First-principles data

We ran LDA on rutile rhodium dioxide (lattice fixed to that of IrO<sub>2</sub>) and found that its density of states within about 0.2 eV of the Fermi energy is 0.608 states/eV per atom. When PbAs<sub>2</sub>O<sub>6</sub> [P-31m] is calculated with PET-MAD-S 1.6 (machine-learned potential), the volume per atom is 12.8 Å³/atom. We ran GGA-PBEsol on NbSiC<sub>2</sub> [P3m1] and found that its a is 3.194 Å, its c is 5.503 Å, its ρ is 4.951 g/cm3 and its average nearest-neighbor distance is 1.951 Å. When AlSb (F-43m) at ambient pressure is measured, the band gap is 1.63 eV (300 K, bulk). When aluminum antimonide [F-43m] (under an applied pressure of 8 GPa) is calculated with GW (G₀W₀@PBE), the calculated electronic band gap is 1.53 eV. When ordered Sn<sub>0.5</sub>Ge<sub>0.5</sub> [F-43m] (biaxial ε<sub>∥</sub> = -1.5%, (001) plane) is calculated with r²SCAN, the volume per atom is 28.3 Å³/atom. We ran GGA-PBEsol on the hafnium tantalum boride Hf<sub>3</sub>TaB<sub>8</sub> [P6/mmm] and found that its formation energy from the elements is -1.01 eV/atom. When ordered Ga<sub>0.5</sub>Al<sub>0.5</sub>N [P3m1] (biaxial ε<sub>∥</sub> = -1%, (11-20) plane) is calculated with PBE+D3, the orientationally averaged effective hole mass (harmonic average) is 0.671 m_0, the strain energy E<sub>s</sub> is 2.778 meV/atom and the average in-plane stress (tensile positive) is -3.971 GPa. We ran GGA-PBEsol on Nb3W [Fm-3m] and found that its K<sub>0</sub> is 215 GPa. We ran GGA-PBEsol on intermetallic NbWMoNi [F-43m] and found that its wavenumber of the lowest-lying optical phonon at the Brillouin zone centre (negative if imaginary) is 130.6 cm^-1. When L11 CuNi is calculated with GGA-PBEsol, the a is 2.471 Å, the c is 12.20 Å, the ρ is 9.440 g/cm3 and the average nearest-neighbor distance is 2.471 Å. Experimentally, NiSi2 (Fm-3m) at ambient pressure has a volume of 13.17 Å³/atom (diffraction). We ran GGA-PBEsol on fluorite-type nickel disilicide (under an applied pressure of 10 GPa) and found that its volume per atom is 12.3 Å³/atom. We ran GGA-PBEsol on AlBN2 [P-4m2] and found that its electron effective mass is 0.41 m_0. In the lab, HfH2 (I4/mmm) shows a formation enthalpy of -142 kJ/mol, or -0.4906 eV/atom (H2 reaction calorimetry at 334 K). We ran SCAN on ε-HfH2 [I4/mmm] (remark: doubtful: it includes the strain energy of another functional's geometry) and found that its formation energy from the elements is -0.54 eV/atom. We ran LDA on intermetallic IrRhAl<sub>2</sub> [P3m1] and found that its volume per atom is 14.1 Å³/atom. When tetragonal BaO2 [I4/mmm] (-2.4% biaxial strain in the (001) plane) is calculated with vdW-DF2, the calculated electronic band gap is 2.63 eV. When ordered Hf<sub>0.75</sub>Zr<sub>0.25</sub>N [P4/mmm] is calculated with PET-OMAD-S (machine-learned potential), the volume per atom is 11.5 Å³/atom. We ran BLYP on hcp Y [P63/mmc] (at 3 GPa) and found that its density of states within about 0.2 eV of the Fermi energy is 1.883 states/eV per atom, its ⟨v<sub>F</sub>⟩ is 2.661 10⁵ m/s, its isotropically averaged Drude plasma energy is 4.532 eV, its ω<sub>p</sub> (basal plane) is 3.860 eV, its ω<sub>p</sub> ∥ c is 5.641 eV and its direction-averaged ρλ is 8.773 10⁻¹⁶ Ω m². In the lab, CuInSe2 (I-42d) shows a volume of 24.24 Å³/atom (diffraction). When chalcopyrite copper indium diselenide [I-42d] is calculated with LDA, the volume per atom is 23.3 Å³/atom. Experimentally, TiB2 (P6/mmm) has a volume of 8.59 Å³/atom (diffraction). We ran GGA-PBEsol on AlB2-type titanium diboride and found that its volume per atom is 8.4 Å³/atom. When unstrained Pt (Fm-3m) is measured, the plasma energy is 5.1 eV and the plasma energy is 6.6 eV (300 K, infrared Drude fit). When unstrained Pt (fcc, Fm-3m) is measured, the plasma energy is 5.15 eV (optical). When platinum [Fm-3m] (biaxial ε<sub>∥</sub> = -1.2%, (001) plane) is calculated with r²SCAN, the density of states within about 0.2 eV of the Fermi energy is 1.710 states/eV per atom, the ⟨v<sub>F</sub>⟩ is 4.401 10⁵ m/s, the isotropically averaged Drude plasma energy is 8.995 eV, the ω<sub>p</sub> (basal plane) is 9.014 eV, the ω<sub>p</sub> ∥ c is 8.957 eV and the direction-averaged ρλ is 3.601 10⁻¹⁶ Ω m². We ran GGA-PBEsol on IrRh3Al4 [Im-3m] and found that its ρ is 9.577 g/cm3, its average nearest-neighbor distance is 2.578 Å, its a is 5.955 Å, its mean bond length at the Ir site for 8-fold coordination is 2.578 Å and its mean bond length at the Rh site for 8-fold coordination is 2.578 Å. When ordered Ta<sub>0.5</sub>Nb<sub>0.5</sub>C [P4/nmm] (m/n superlattice, m = 2, n = 2) is calculated with LDA, the density of states within about 0.4 eV of the Fermi energy is 0.344 states/eV per atom. When AgCl (Fm-3m) is measured, the band gap is 3.2 eV (indirect). When rock-salt AgCl [Fm-3m] is calculated with PBE0@PBE, the calculated electronic band gap is 3.10 eV. We ran LDA on TaW2 [Fmmm] and found that its volume per atom is 15.9 Å³/atom.